Formula  Symmetry  Case  Theory  Remark  Result  lab value
TaNbO2I4  Cm  -  r²SCAN+rVV10  doubtful: it includes the strain energy of another functional's geometry  ΔHf -1.64 eV atom⁻¹  -
lonsdaleite silicon  -  +3% [1-100]/[0001] shear strain  modified Tersoff (force field)  without LO-TO splitting  maximum zone-center phonon frequency (no LO-TO splitting) 623 cm⁻¹  unstrained Si (4-layer polytype, P63/mmc): highest zone-centre phonon 516 cm⁻¹ (powder, Raman at room temperature)
Zr2Cu4Si3Ge  Amm2  -  DFT-PBEsol  doubtful: it relaxed to a cell whose proportions differ from the given one's by over 8%  electronic DOS in a window of about ±0.4 eV centered on the Fermi energy 0.265 states/eV per atom; arithmetic mean of the Voigt and Reuss shear moduli 68.02 GPa; Hill-averaged Young's modulus 177.7 GPa; maximum zone-centre phonon frequency ω_max of the modelled cell 525.7 cm⁻¹; energy of mixing ΔE_mix (reference states: ZrCu2Si2 and ZrCu2Ge2, both in space group I4/mmm) 2.307 meV/atom; ν (Hill average) 0.306  -
AcHgO6I  P312  +1.5% isotropic strain within the (0001) plane  r²SCAN+D3(BJ)  without LO-TO splitting  maximum zone-center phonon frequency (no LO-TO splitting) 704 cm⁻¹  -
MoCu  Pmmn  lattice parameters set to TaCu values  DFT-HSE06  -  theoretical bandgap energy 0.00 eV  -
Ga2Al2BP5  R3m  +0.5% biaxial strain in the (10-10) plane  HSEsol  -  theoretical minimum vertical band gap 1.579 eV  -
HfTiSnO6  P312  at a pressure of 3 GPa  DFT-r2SCAN  without LO-TO splitting  maximum zone-center phonon frequency (no LO-TO splitting) 744 cm⁻¹  -
Hf3Nb5Ru4  I4/mmm  -1% uniaxial strain along [001]  DFT-PBEsol  -  atomic volume 16.8 Å^3/atom  -
ordered Cd0.5Zn0.5Se  R3m  +2% isotropic strain within the (0001) plane  DFT-HSE06  -  theoretical bandgap energy 1.68 eV  unstrained Cd0.5Zn0.5Se (alloy, F-43m): band gap 2.1 eV (experimental value quoted from Adachi's 2009 compilation)
CsCdBi  P4/nmm  -  DFT-r2SCAN  -  electronic DOS in a window of about ±0.2 eV centered on the Fermi energy 0.107 states/eV per atom  -
Na2InAlSe4  I-4  -  DFT-HSE06  -  theoretical bandgap energy 2.98 eV  -
CdCrSn  P4/nmm  -  PBEsol+DMFT  -  highest long-lived on-site d-electron moment in the paramagnetic (PM) phase 4.018 Bohr magnetons; instantaneous d-shell moment (maximum over sites) 4.155 Bohr magnetons  -
MgCd4S2Se3  Imm2  -3% isotropic strain within the (001) plane  PET-OMat-S (machine-learned potential)  -  atomic volume 27.1 Å^3/atom  -
Ti4N  Pm-3m  -  DFT-PBEsol  -  ΔHf -0.84 eV atom⁻¹  -
Na2YBiTe4  P2/m  -  WC  -  atomic volume 31.7 Å^3/atom  -
Ba2LaSbO6  Fm-3m  -  DFT-r2SCAN  -  softest optical mode frequency at q = 0 (negative if unstable) -110.2 cm⁻¹; one-third of the trace of the high-frequency dielectric tensor 3.996; static refractive index n(0) averaged over directions 1.999; linear birefringence (e-ray index minus o-ray index) 0.000  -
Cs4TlCl5  I4  -2.4% strain applied along the [100] axis  DFT (LDA)  -  atomic volume 36.5 Å^3/atom  -
Cs2RbRhF6  R-3  -  DFT-PBEsol  -  a-axis lattice constant 6.525 Å; unit-cell parameter c 15.82 Å; crystallographic density Dx 4.854 g cm⁻³; mean NN distance 2.277 Å; minimum first-shell coordination distance d_min of Rb 2.626 Å; longest Rb bond length in the first coordination shell 2.626 Å  -
In2Al2PSb3  P3m1  -  DFT-HSE06  -  theoretical bandgap energy 0.24 eV  -
Y3Ag2Al  P-3m1  -  PET-OMAD-S (machine-learned potential)  -  softest optical mode frequency at q = 0 (negative if unstable) 58.45 cm⁻¹  -
ScInN2  Pmmn  at 6 GPa  HSE06+BSE  -  BSE refractive index at 589 nm 2.955  -
ZnCdAl4O8  C2/m  -  DFT-r2SCAN  -  ΔHf -2.63 eV atom⁻¹  -
Mg2ScSn  P4/mmm  at 6 GPa  HISS  -  atomic volume 19.9 Å^3/atom  -
β-aluminum titanate  Cmcm  +1.2% strain applied along the [010] axis  r²SCAN+D3(BJ)-ATM  -  one-third of the trace of the high-frequency dielectric tensor 3.855; static refractive index n(0) averaged over directions 1.964  unstrained Al2TiO5 (Cmcm): refractive index 2.06 (at 589 nm, greatest principal value)